First-principles data

We ran PET-OMat-S (machine-learned potential) on tetragonal AlNi2Pd2 (space group I4/mmm) and found that its cell volume per atom is 13 Å3/atom. We ran PET-MAD-S 1.6+D3(BJ) (machine-learned potential) on triclinic C14H10N4O4 (space group P-1) (uniaxial strain ε = -1.6% along [100]) and found that its cell volume per atom is 10 Å3/atom. Measurements on unstrained C14H10N4O4 (P-1) find a volume of 10.53 Å³/atom (298 K, diffraction). We ran EDIP (force field) on 27H-SiC (space group P3m1) (-0.5% uniaxial strain along [11-20]) and found that its cell volume per atom is 10 Å3/atom. In the lab, unstrained SiC (R3m) shows a volume of 10.35 Å³/atom (diffraction). We ran PET-MAD-S 1.6 (machine-learned potential) on Ti3Te (space group Pm-3n) (+2% uniaxial strain along [001]) and found that its cell volume per atom is 17 Å3/atom.